First-principles data

With PET-OMat-S (machine-learned potential), we obtain for Cu3TaAs2I2 in Cm a K0 of 24 GPa.

With DFT (LDA), we obtain for 2H-ZnSe (ε_biax = +1.5% in the (0001) plane) an electron band mass of 0.08 m_e. When unstrained ZnSe (F-43m) is measured, the electron mass is 0.13 m_e.

Calculations on ordered Ga0.5Al0.5P in Pmn21, orthorhombic (ε_biax = -3% in the (001) plane) with DFT (PBEsol) yield a cell length a of 3.742 Å, a b of 7.483 Å, a lattice constant c of 5.606 Å, a theoretical density of 3.356 g cm⁻³, a mean distance to the closest neighbouring atom of 2.335 Å and a minimum distance from Al to its nearest neighbors of 2.341 Å.

Calculations on FeCo2NiB4 in Amm2 (+2.4% uniaxial strain along [001], other dimensions held) with DFT (PBEsol) yield a density of states N(E) averaged over approximately EF ± 0.2 eV of 0.400 states/eV per atom, a spin polarization around the Fermi energy of 5.74 %, a largest atomic spin magnetic moment of 0.491 μB, an E_strain of 7.308 meV per atom and a tension-positive uniaxial stress of 12.31 GPa.

With PBE+U, we obtain for EuPd2Si in Pnma, orthorhombic a net spin moment of 1.77 μB/atom.

With DFT (PBE), we obtain for HfSnSi2O8 in I-4m2, tetragonal a harmonic average of the effective mass of holes over crystal directions of 2.218 m_e.

With DFT (PBEsol), we obtain for zinc-blende GeC in F-43m, cubic (ε_biax = -1.5% in the (110) plane) a computed E_gap of 1.34 eV.

Calculations on Ge3Si2C in Cm, monoclinic (under +3% shear between [001] and [010]) with AM05 yield a computed E_gap of 0.00 eV.